[r²SCAN] Ca7Bi2S10 (P-1): net magnetization = 0.0 Bohr magnetons per atom
[HSE] Cs2GeTe2S (#12): calculated minimum direct energy gap = 2.36 eV, calculated energy gap including spin-orbit interaction = 2.24 eV
[r²SCAN] Hf3Zn2C2 (hafnium zinc carbide) (#166): formation energy per atom = -0.7 eV/atom
[HSE] WMoO6 (P3m1): calculated minimum direct energy gap = 3.47 eV
[r²SCAN] Nb2AuN (niobium gold nitride) (#63), (130) surface: surface energy σ = 1.9 J m-2
[r²SCAN] ScTi3Sn7SbO16 (#12): bulk modulus B0 = 66 GPa
[r²SCAN] Mg31Zn8RuO40 (magnesium zinc ruthenium oxide) (#65): density ρ = 4.45 g/cm^3, energy relative to competing phases = 37 meV per atom, atomization energy per atom = 4.93 eV/atom
[the study of a defect (r²SCAN+rVV10, against HSE06's band edges)] HgZn2Be2S5 (P2/c), P on S's site: defect formation energy (DFE) with EF at the center of the band gap, under defect-favoring growth conditions = 1.06 eV
[r²SCAN] intermetallic Rh3Zn4 (#148), (11-20) surface: surface energy σ = 1.9 J m-2
[r²SCAN] ZrSnO4 (Cmmm): density ρ = 6.06 g/cm^3, energy relative to competing phases = 41 meV per atom, atomization energy per atom = 6.15 eV/atom
[r²SCAN+D4] HfMo6S14Br6Cl6 (R-3m): area-averaged γ of the equilibrium crystal shape (ECS) = 0.20 J m-2, area fraction of the dominant facet family in the Wulff shape = 50 %, flatness of the equilibrium crystal habit = 1.78, crystal elongation from the Wulff construction = 1, formation energy of a 5-nanometer particle = -0.919 eV/atom
[r²SCAN] BaRh8Ga6Bi2 (P4/mmm): crystal elongation from the Wulff construction = 1, flatness of the equilibrium crystal habit = 3.67, area fraction of the dominant facet family in the Wulff shape = 64 %, area-averaged γ of the equilibrium crystal shape (ECS) = 0.65 J m-2, formation energy of a 5-nanometer particle = -0.545 eV/atom, equilibrium morphology sphericity = 0.70
[HSE] RuSi2 (ruthenium silicide) (#64): calculated band gap Eg = 1.1 eV
[r²SCAN] MgAl2N2 (magnesium aluminum nitride) (#166): bulk modulus B0 = 155 GPa
[r²SCAN] intermetallic IrPd2Al2Pb (#123): density ρ = 11.45 g/cm^3, atomization energy per atom = 4.90 eV/atom, electronic DOS g(EF) = 0.262 per eV per atom
[r²SCAN] Mg4Ir7Ge6 (magnesium iridium germanide) (#229): density ρ = 11.78 g/cm^3, energy relative to competing phases = -23 meV per atom, atomization energy per atom = 5.18 eV/atom, electronic DOS g(EF) = 0.41 per eV per atom
[r²SCAN] LiCa2Ge3 (lithium calcium germanide) (#69), (111) surface (remark: on (111), N next to Ca and Li, H to Ca, Ge and Li): E_ads(dissociated NH3, adjacent fragments, r2SCAN) = -1.21 eV
[r²SCAN] Ca2Al2Ge2Te (#156): elastic shear modulus = 36 GPa, modulus of elasticity = 90 GPa
[r²SCAN+rVV10] Hg (#225), spin polarisation off: formation energy per atom = 0.0 eV/atom
[r²SCAN] Ti6TaV7S26 (titanium tantalum vanadium sulfide) (#147): volume per atom = 19 Å³/atom
[r²SCAN] Ir7Si17 (iridium silicide) (#225): elastic shear modulus = 34 GPa, modulus of elasticity = 97 GPa
[r²SCAN+rVV10] Cu3VTe4 (copper vanadium telluride) (#111): formation energy per atom = -0.2 eV/atom
[HSE] Ba3GeS4 (#31): volume per atom = 31 Å³/atom
[r²SCAN] FeAl2Si (iron aluminum silicide) (#194), (0001) surface, spin polarisation off: surface energy σ = 1.7 J m-2
[r²SCAN] Mn4Ir7Si6 (Im-3m): volume per atom = 14 Å³/atom
[r²SCAN] orthorhombic AgAlO2: density ρ = 5.45 g/cm^3, energy relative to competing phases = 83 meV per atom, atomization energy per atom = 5.13 eV/atom
[r²SCAN] LiNb7O12 (P21/c): net magnetization = 0.0 Bohr magnetons per atom
[r²SCAN] WTcCo2B2 (Pmc21): bulk modulus B0 = 347 GPa
[r²SCAN] Li3PO4 (#215): density ρ = 2.53 g/cm^3, atomization energy per atom = 4.97 eV/atom; vs expt.: Li3PO4 (phase not stated): density 2.46 g/cm³ (crystal or theoretical maximum density)
[r²SCAN, against HSE06's band edges] SrSiO3 (#2), N substitutional on O (NO): depth of the defect's deepest level from the nearer band edge = 2.80 eV, defect emission peak energy = 2.27 eV, classical barrier for nonradiative carrier capture = 0.97 eV
[HSE] SrLaAlO4 (strontium lanthanum aluminum oxide) (#107): calculated minimum direct energy gap = 4.77 eV
[a hybrid's calculation of manganese's light (HSE06 ΔSCF on r²SCAN+U's structure, scaled to measurement)] NaSrMoReO8 (#82): Mn²⁺ emission energy = 2.44 eV